tetradymite-type Sb2SeTe2 (R-3m) | PBEsol+D3(BJ)-ATM (remark: without LO-TO splitting) | maximum zone-center phonon frequency (no LO-TO splitting): 181 cm^-1; vs experimental value: highest zone-centre phonon = 168 cm⁻¹ (rhombohedral tetradymite-type, 300 K, polarised micro-Raman)
WRu₂Zn (P4/mmm) | DFT (LDA) | ρλ figure of merit for basal-plane transport: 8.831 10⁻¹⁶ Ω m² | ρ × λ parallel to the c axis: 55.58 10⁻¹⁶ Ω m²
ordered In₀.₇₅Al₀.₂₅N (P4̄3m), biaxially strained by +2% in the (001) plane | GFN1-xTB (tight binding) | total energy per atom referenced to zero strain: 4.096 meV per atom | half-trace of the in-plane stress tensor (compression negative): 2.058 GPa
CdCrF₆ (R3̄) | hybrid DFT (HSE06) (remark: without LO-TO splitting) | maximum zone-center phonon frequency (no LO-TO splitting): 652 cm^-1
ZrIrPtZn (I-4m2) | r2SCAN+D3(BJ) | cell volume per atom: 15.7 A^3/atom
CaAuLi (Imm2), at p = 4.5 GPa | DFT (r2SCAN) (remark: without LO-TO splitting) | maximum zone-center phonon frequency (no LO-TO splitting): 405 cm^-1
V₆Mo₃MnCr₂ (Cmmm), -1.2% uniaxial strain parallel to [010] | AM05 | D(E) averaged from about 0.4 eV below to about 0.4 eV above EF: 0.787 states/eV per atom
W2AgRh (Pmm2) | DFT (r2SCAN) | electron-phonon interaction constant lambda: 0.618 | electron mean free path (EMFP) at 300 K: 4.288 nm
TiMo₂ (P4/nmm) | DFT (r2SCAN) | mass density: 8.319 g/cm³ | ⟨dNN⟩: 2.700 Å | unit-cell edge length a: 3.148 Å | c-axis length: 9.660 Å | ⟨dNN⟩ (Ti site, 14-fold coordination): 2.968 Å
YZrCu₂In₂ (P6̄m2) | PET-MAD-S 1.6 (machine-learned potential) | cell volume per atom: 20.3 A^3/atom
CdZnSSe (R3m), -4.5% uniaxial strain along [0001], other dimensions held | hybrid DFT (HSE06) | calculated Eg^dir: 1.856 eV; vs experimental value: Cd0.5Zn0.5S0.5Se0.5 (wurtzite, P63mc): band gap = 2.43 eV (film, 300 K, optical transmission)
InAl₂GaSb₄ (I4̄) | DFT-PBEsol (remark: doubtful) | ε(0): 16.3
TiNi2 (Cmcm), +2% uniaxial strain along [010] | MEAM (force field) (remark: doubtful: it relaxed to a cell whose proportions differ from the given one's by over 8%) | cell volume per atom: 12.9 A^3/atom
zinc-blende CdS (F-43m), -0.5% biaxial strain in the (110) plane | r2SCAN-L | total energy per atom referenced to zero strain: 0.404 meV per atom | half-trace of the in-plane stress tensor (compression negative): -0.412 GPa
Cu2ZnHfSe4 (I-4) | r2SCAN+SOC | E_form: -0.75 eV atom⁻¹
ordered W₀.₅Mo₀.₅S₂ (P6̄m2), -2% uniaxial strain parallel to [112̄0] | GFN1-xTB (tight binding) (remark: doubtful: it relaxed to a cell whose proportions differ from the given one's by over 8%) | min. optical phonon freq. at Γ (imag. as negative): 22.11 cm^-1
ZrSiC2 (P3m1), at 10 GPa | DFT (r2SCAN) | unit-cell edge length a: 3.316 Å | c-axis length: 5.316 Å | mass density: 4.702 g/cm³ | ⟨dNN⟩: 1.923 Å | d_min(Si–first shell): 1.826 Å | distance from Si to its farthest first-shell neighbor: 1.974 Å
NbLiCu₄ (F4̄3m) | DFT (r2SCAN) | ρ(300 K): 60.4 μΩ-cm
InSbS (P2₁/m) | vdW-DF2 | me*: 0.16 m_e
CaScCu₂Ga₂ (P3̄m1) | N12 | D(E) averaged from about 0.2 eV below to about 0.2 eV above EF: 0.466 states/eV per atom
RbBr (P6₃/mmc) | DFT-PBEsol | calculated energy band gap: 3.89 eV; vs experimental value: RbBr (rocksalt, Fm-3m): band gap = 7.4 eV
MgCd₂ZnTe₄ (I4̄) | PET-MAD-S 1.6 (machine-learned potential) (remark: without LO-TO splitting) | maximum zone-center phonon frequency (no LO-TO splitting): 257 cm^-1
TiAu₄ (I4/m), biaxially strained by +0.8% in the (110) plane | mBEEF | cell volume per atom: 16.6 A^3/atom
AgAlSnSe4 (I-4) | BEEF-vdW | E_form: -0.51 eV atom⁻¹
InGa₅Te₃Se₃ (Cm), +1% uniaxial strain parallel to [010] | r2SCAN+D3(BJ) (remark: without LO-TO splitting) | maximum zone-center phonon frequency (no LO-TO splitting): 292 cm^-1
InLaPt4 (F-43m) | MS-B86bl | D(E) averaged from about 0.2 eV below to about 0.2 eV above EF: 0.471 states/eV per atom
CaPtGeSi₂ (I4mm), cell parameters taken from CaNiGeSi₂ | SCAN | D(E) averaged from about 0.2 eV below to about 0.2 eV above EF: 0.233 states/eV per atom
In3Al2As3P2 (Cm) | hybrid DFT (HSE06) | calculated energy band gap: 1.60 eV
MgAu₅As (P4/mmm), cell parameters taken from MgPt₅As | DFT (LDA) (remark: doubtful) | D(E) averaged from about 0.2 eV below to about 0.2 eV above EF: 0.259 states/eV per atom
CoNiCu₄ (P4/mmm) | r2SCAN+rVV10 | D(E) averaged from about 0.2 eV below to about 0.2 eV above EF: 0.554 states/eV per atom | spin polarization P close to the Fermi level: -20.57 % | maximum atom-resolved spin moment: 1.912 μ_B
Nb₅Mo₃ (P4/mmm), +2% (100) biaxial strain, out-of-plane dimension fixed | DFT (r2SCAN) | min. optical phonon freq. at Γ (imag. as negative): 34.50 cm^-1
BaSnF₆ (R3̄m) | DSH | calculated Eg^dir: 11.18 eV